DFT results

| Formula | Space group | Case | Method | Remark | top zone-centre optical mode [cm^-1] | lab value |
|---|---|---|---|---|---|---|
| Er₂LaTl | P4/mmm | - | MACE-MPA-0 (machine-learned potential) | without LO-TO splitting | 101 | - |
| Ba2TiSnS6 | Fm-3m | - | r²SCAN | without LO-TO splitting | 415 | - |
| Ca₂CoO₃ | P-3m1 | - | rigid-ion Morse (force field) | without LO-TO splitting | 620 | - |
| ordered Hg₀.₄Zn₀.₆S₀.₂Se₀.₈ | R3m | ε_biax = +3.6% in the (11-20) plane, all other strains zero | Stillinger-Weber (force field) | without LO-TO splitting | 383 | - |
| BiSbSeTe2 | P2/m | -0.75% uniaxial strain along [010] | rVV10 | without LO-TO splitting | 158 | - |
| Cu₃Li | Pm-3m | +3.6% shear deformation between [110] and [001] | SevenNet-0 (machine-learned potential) | without LO-TO splitting | 455 | - |
| Co₄Ga₃Ge | P4/mmm | +0.5% strain applied along the [110] axis | PET-OMat-S (machine-learned potential) | without LO-TO splitting | 233 | - |
| Hg₅MgTe₇Zn | R3m | - | r²SCAN | without LO-TO splitting | 260 | - |
| PdAu2Sn4 | R-3m | - | PBEsol | without LO-TO splitting | 181 | - |
| Ni₃W | Pm-3n | - | EAM (force field) | without LO-TO splitting | 359 | - |
| AsBeCs | P6₃/mmc | - | vdW-DF3-opt1 | without LO-TO splitting | 524 | - |
| CGeSi | Imm2 | -1.5% strain applied along the [100] axis | r²SCAN | without LO-TO splitting | 696 | - |
| SrLa2O2F4 | I4/mmm | - | r2SCAN+D3(BJ) | without LO-TO splitting | 557 | - |
| Mg2PbSiAs4 | I-4 | - | PBEsol | without LO-TO splitting | 374 | - |
| C₂CsCu | P4/mmm | - | rev-vdW-DF2 | without LO-TO splitting | 1938 | C2CsCu (P42/mmc): highest zone-centre phonon = 1945 cm⁻¹ (powder, Raman) |
| Hg₂SSe₄TeZn₄ | C2 | - | Stillinger-Weber (force field) | without LO-TO splitting | 410 | - |